First-principles data

Q: What does HSE06 give for phenacite-type germanium nitride?
A: The highest Γ-point phonon frequency without LO–TO splitting (HSE06) is 932 cm^-1, the maximum IR mode intensity calculated with HSE06 is 3913 km/mol per formula unit, the summed intensity of all IR-active modes per unit volume with the HSE06 hybrid functional is 84.24 km/mol per Å³, the HSE06-calculated ratio of the strongest infrared line's strength to the summed strength of all lines is 54 % and the wavenumber of the most intense infrared band calculated with HSE06 is 772 cm^-1.
In the lab, Ge3N4 (Fd-3m) shows a highest zone-centre phonon of 854 cm⁻¹ (polycrystal, Raman).

Q: What does HSE06 give for SrZnBiH in P4/nmm?
A: The highest Γ-point phonon frequency without LO–TO splitting (HSE06) is 811 cm^-1, the maximum IR mode intensity calculated with HSE06 is 3998 km/mol per formula unit, the summed intensity of all IR-active modes per unit volume with the HSE06 hybrid functional is 86.14 km/mol per Å³ and the HSE06-calculated ratio of the strongest infrared line's strength to the summed strength of all lines is 51 %.

Q: What does HSE06+D3 give for GeOCl2 in Pna21, #33 (remark: relaxed again to an a axis 12% shorter than its try's)?
A: The highest Γ-point phonon frequency without LO–TO splitting (HSE06) is 913 cm^-1, the HSE06-calculated ratio of the strongest infrared line's strength to the summed strength of all lines is 38 %, the maximum IR mode intensity calculated with HSE06 is 453 km/mol per formula unit, the summed intensity of all IR-active modes per unit volume with the HSE06 hybrid functional is 12.24 km/mol per Å³ and the wavenumber of the most intense infrared band calculated with HSE06 is 841 cm^-1.

Q: What does HSE06+D3 give for B2O3 (boron oxide) in P212121, #19?
A: The highest Γ-point phonon frequency without LO–TO splitting (HSE06) is 1541 cm^-1, the HSE06-calculated ratio of the strongest infrared line's strength to the summed strength of all lines is 42 %, the maximum IR mode intensity calculated with HSE06 is 2401 km/mol per formula unit, the summed intensity of all IR-active modes per unit volume with the HSE06 hybrid functional is 112.11 km/mol per Å³ and the wavenumber of the most intense infrared band calculated with HSE06 is 1277 cm^-1.